DFT results

PBE run on Ba2SnTiO6 (Amm2, orthorhombic), +1.5% uniaxial strain along [001], other dimensions held (remark: doubtful) finished: directionally averaged hole effective mass (harmonic mean) = 1.112 m_e
PBEsol run on Na4PbO3 (Cc, monoclinic) finished: ΔHf = -1.3 eV atom⁻¹
PBEsol run on rock-salt indium arsenide (Fm-3m, cubic) finished: crystal density = 6.969 g/cc, average nearest-neighbor distance = 2.828 Å, length of lattice vector a = 5.655 Å, average distance from the As site to its 6 nearest neighbors = 2.828 Å [lab value: InAs (cubic, F-43m): density = 5.667 g/cm³ (300 K)]
PBE run on 4H-SiC (P63mc), at 10 GPa finished: ε(0) = 10 [lab value: SiC (4H, P63mc) at ambient pressure: static permittivity = 9.7 (300 K)]
HSE06@PBE run on ordered Mg0.75Zn0.25O (Imm2, orthorhombic), +2% uniaxial strain along [100] finished: calculated smallest valence-to-conduction band gap at the same k-point = 4.292 eV
PBE run on NaV2O5 (Pmmn) finished: calculated energy gap = 0.3 eV [lab value: optical gap = 0.9 eV (single crystal, 300 K, ellipsometry)]
r²SCAN+D3(BJ) run on bismuthinite (Bi2S3) (Pnma) finished: calculated smallest valence-to-conduction band gap at the same k-point = 1.682 eV [lab value: Bi2S3 (Pnma): smallest direct gap = 1.7 eV (electrodeposited film)]
PBEsol run on Sr2TiSnO6 (P4/mmm, tetragonal) finished: calculated energy gap = 2.9 eV